{"compound": "ZrTiSe4", "space_group": "P2/m", "method": "r²SCAN", "DOS near E_F (about ±0.2 eV) [states/eV per atom]": 0.130}
{"compound": "ε-tantalum nitride", "space_group": "P-62m", "system": "+1.6% [0001] uniaxial strain", "measured": "unstrained TaN (P-62m): volume = 11.34 Å³/atom (diffraction)", "method": "MACE-MPA-0 (machine-learned potential)", "cell volume per atom [A^3/atom]": 11.2}
{"compound": "MgPtO2", "space_group": "R-3m", "method": "PBE", "lattice constant a [angstrom]": 2.977, "c lattice constant [angstrom]": 18.34, "theoretical density [g/cm3]": 8.901, "average distance from each atom to its closest neighbor [angstrom]": 1.962}
{"compound": "scandium", "space_group": "R-3m", "system": "biaxial ε_∥ = +2%, (0001) plane", "measured": "unstrained Sc (P63/mmc): volume = 25.00 Å³/atom (diffraction)", "method": "PET-MAD-S 1.6 (machine-learned potential)", "cell volume per atom [A^3/atom]": 26.0}